Calculated properties

SevenNet-l3i5 (machine-learned potential) run on MnCo4Fe [P3m1, no. 156] finished: enthalpy of formation = 0.08 eV/atom
r²SCAN run on beta-WP2, (001) plane strained biaxially by +1% finished: computed band gap = 0.00 eV; vs expt.: unstrained WP2 (Cmc21): band gap = 0 eV (a metal, no gap)
r²SCAN run on Fe2RuIrSr2Si4 [C222, no. 21] (remark: doubtful) finished: mean atomic volume = 17.7 A^3/atom
r²SCAN+D3(BJ) run on ZrTe2 [R-3m, no. 166] (remark: without LO-TO splitting) finished: highest-frequency Γ mode without LO–TO splitting = 224 cm^-1
HSE run on Cu3Co2Pt [P-6m2, no. 187] finished: mean atomic volume = 12.7 A^3/atom
r²SCAN run on Mg2AgGaTe4 [I-42m], +3% uniaxial strain along [001] (remark: without LO-TO splitting) finished: highest-frequency Γ mode without LO–TO splitting = 261 cm^-1
r²SCAN run on hcp Ru, uniaxial strain ε = +1.5% along [0001] finished: lowest q = 0 optical phonon frequency ν_opt (minus sign if imaginary) = 190.4 cm^-1
r²SCAN+D3(BJ) run on Bi2In2Se5 [P-3m1, no. 164], (0001) plane strained biaxially by -4.5% (remark: without LO-TO splitting) finished: highest-frequency Γ mode without LO–TO splitting = 192 cm^-1
PBE0 run on MgCa3AsSe2Cl [Immm, no. 71] finished: computed band gap = 2.84 eV
PET-MAD-S 1.6 (machine-learned potential) run on Ag2In2S3Se [C2] finished: lowest q = 0 optical phonon frequency ν_opt (minus sign if imaginary) = 14.04 cm^-1
r²SCAN run on MgSe [P4_2/mnm, no. 136], pressure: 1.5 GPa (remark: without LO-TO splitting) finished: highest-frequency Γ mode without LO–TO splitting = 327 cm^-1
TM run on AlGaNAs [Cc, no. 9] finished: enthalpy of formation = -0.50 eV/atom
GGA-PBEsol run on AgLi3Y2Ba2 [I4mm, no. 107] finished: DOS within ~0.4 eV of EF = 1.079 states/eV per atom, isotropic shear modulus μ (Hill approximation) = 12.11 GPa, E_VRH = 30.86 GPa, maximum zone-centre phonon frequency ω_max of the modelled cell = 291.1 cm^-1, ΔH_mix relative to BaYAg2 (P4/mmm) and BaYLi2 (P4/mmm) = -15.15 meV atom⁻¹, Poisson's ratio from the Hill-averaged bulk and shear moduli = 0.274
SevenNet-l3i5 (machine-learned potential) run on MgSnS2 [P3m1] finished: isotropic shear modulus μ (Hill approximation) = 11.32 GPa, E_VRH = 31.07 GPa, C11 = 57.86 GPa, C12 = 29.54 GPa, C13 = 29.92 GPa, C33 = 72.83 GPa
GGA-PBEsol run on LiBSe2 [I-42d, no. 122], pressure: 4.5 GPa (remark: without LO-TO splitting) finished: highest-frequency Γ mode without LO–TO splitting = 651 cm^-1
r²SCAN run on Hf2Sc2O7 [C2/m, no. 12] finished: enthalpy of formation = -3.67 eV/atom